First-principles data

[PBE] B2 NiMn (#221): formation energy from the elements = -0.05 eV/atom
[r2SCAN+D3(BJ)] Na4Sb4Se7S (R3m) (remark: doubtful: it includes the strain energy of another functional's geometry): formation energy from the elements = -0.75 eV/atom
[LDA] Ti₂Mo₂TeSe₇, freestanding sheet (remark: doubtful: it includes the strain energy of another functional's geometry): formation energy from the elements = -0.68 eV/atom
[WC] Ti3NbCN3 (Cm) (remark: doubtful: it includes the strain energy of another functional's geometry): formation energy from the elements = -1.74 eV/atom
[PBE+D3(BJ)] Sb2S3 (Pnma): formation energy from the elements = -0.38 eV/atom [observed: formation enthalpy -141.8 kJ/mol (298 K)]
[PW91] PtCu (#187) (remark: doubtful: it includes the strain energy of another functional's geometry): formation energy from the elements = -0.13 eV/atom
[PBE] InGa3O6 (Cm): formation energy from the elements = -1.75 eV/atom
[MACE-MPA-0+D3(BJ) (machine-learned potential)] ZrSi₂N₄ (#6): formation energy from the elements = -1.10 eV/atom
[revPBE] Ag₃Cu₃Sn₂ (#25) (remark: doubtful: it includes the strain energy of another functional's geometry): formation energy from the elements = 0.06 eV/atom
[RPBE] Co₃PdGeSi₃ (#146) (remark: doubtful: it includes the strain energy of another functional's geometry): formation energy from the elements = -0.31 eV/atom
[LDA] LiAg3 (I4/mmm): formation energy from the elements = -0.15 eV/atom
[PBE] Cs₂ZnS₂O₆ (#166) (remark: doubtful: it relaxed to a cell whose proportions differ from the given one's by over 8%): formation energy from the elements = -1.46 eV/atom
[PBE+rVV10L] Sn₂SiGe₃ (#44) (remark: doubtful: it includes the strain energy of another functional's geometry): formation energy from the elements = 0.08 eV/atom
[PBEsol] KCuBi₂O₆ (#155) (remark: doubtful: it includes the strain energy of another functional's geometry): formation energy from the elements = -0.90 eV/atom
[r2SCAN] SiGe₂N₄ (#122): formation energy from the elements = -0.47 eV/atom
[LDA] In₂GaAl₂Sb₅ (#44) (remark: doubtful: it includes the strain energy of another functional's geometry): formation energy from the elements = -0.10 eV/atom
[PW91] GeSi₁₃ (#160) (remark: doubtful: it includes the strain energy of another functional's geometry): formation energy from the elements = 0.01 eV/atom
[MACE-MPA-0 (machine-learned potential)] Sb₄Se₅S, freestanding sheet: formation energy from the elements = -0.26 eV/atom
[MACE-MPA-0 (machine-learned potential)] SnGe₂N₄ (#122): formation energy from the elements = 0.05 eV/atom
[LDA] Sn₆SiGeO₁₆ (#47): formation energy from the elements = -2.14 eV/atom
[PBE+D3] In₂Ga₂AlP₅ (#8): formation energy from the elements = -0.40 eV/atom
[r2SCAN] CaBi₂ (#63): formation energy from the elements = -0.62 eV/atom
[rev-vdW-DF2] orthorhombic palladium disulfide (remark: doubtful: it includes the strain energy of another functional's geometry): formation energy from the elements = -0.38 eV/atom [observed: formation enthalpy -81.2 kJ/mol (298 K)]
[MACE-MPA-0 (machine-learned potential)] K₃B₂Ta₃O₁₂ (#189): formation energy from the elements = -2.81 eV/atom
[PET-MAD-S 1.6+D3(BJ) (machine-learned potential)] Cd2Zn2SiGeS8 (C2/m): formation energy from the elements = -0.67 eV/atom
[PBE+D3(BJ)] W3MoTe7Se (Pm): formation energy from the elements = -0.15 eV/atom
[r2SCAN+D3(BJ)] Sn₃S₂Se₄ (#12), freestanding sheet, 1 layer: formation energy from the elements = -0.41 eV/atom
[MACE-MPA-0 (machine-learned potential)] Fe₃CoNi₈ (#47): formation energy from the elements = -0.08 eV/atom
[PBE+D3(BJ)] S-MgCuAl₂ (remark: doubtful: it includes the strain energy of another functional's geometry): formation energy from the elements = -0.14 eV/atom [observed: formation enthalpy -63.22 kJ/mol]
[SevenNet-l3i5 (machine-learned potential)] TiV₃Co₂Pd₂Si₄ (#6): formation energy from the elements = -0.62 eV/atom
[SevenNet-0 (machine-learned potential)] RbBiO₂ (#15): formation energy from the elements = -1.39 eV/atom
[LDA] FePtNi6 (P4/mmm) (remark: doubtful: it includes the strain energy of another functional's geometry): formation energy from the elements = -0.05 eV/atom